First-principles data

Ti2LiSe4 (#227) by GGA-PBEsol -> volume 20.8 Å³/atom
Ge by DFT-LDA -> volume 21.9 Å³/atom; vs experiment: volume 22.63 Å³/atom (diffraction)
zinc-blende CdSe (F-43m) by DFT-LDA -> volume 26.9 Å³/atom; vs experiment: CdSe (P63mc): volume 28.05 Å³/atom (diffraction)
SnGe7 (#156) by GFN1-xTB (tight binding) -> volume 25.2 Å³/atom
MgZn (Pm-3m), at 5 GPa by PET-MAD-S 1.6 (machine-learned potential) -> volume 16.0 Å³/atom
Ag3Na3O2I2 (#115), -1% biaxial strain in the (001) plane by MACE-MPA-0 (machine-learned potential) -> volume 20.3 Å³/atom
tungstenite (WS2) (#194) by r2SCAN+rVV10 -> volume 18.1 Å³/atom; vs experiment: volume 17.68 Å³/atom (diffraction)
SnGe2O6 (C2/c), -0.5% biaxial strain in the (001) plane by GGA-PBEsol -> volume 13.3 Å³/atom
ZnMgNF (#187), -3% biaxial strain in the (0001) plane by SevenNet-0 (machine-learned potential) -> volume 12.1 Å³/atom
Au2NiAg (#25), at 16 GPa by DFT-LDA -> volume 14.0 Å³/atom
tetragonal TiBaO3 by SCAN -> volume 13.0 Å³/atom; vs experiment: volume 12.81 Å³/atom (298 K, diffraction)
β-K2SO4-type Ba2SiO4 by rigid-ion Morse (force field) -> volume 16.5 Å³/atom; vs experiment: volume 15.84 Å³/atom (diffraction)
δ-MoN (#186), +1.5% uniaxial strain along [0001] by GGA-PBE -> volume 10.2 Å³/atom; vs experiment: unstrained MoN (P63mc): volume 10.01 Å³/atom (diffraction)
TiPbN2 (#166) by GGA-PBEsol -> volume 12.8 Å³/atom
Ga12GdMg16 (#217) by PBE+U -> volume 20.1 Å³/atom
NiMnInAl (#123) by GGA-PBE -> volume 14.6 Å³/atom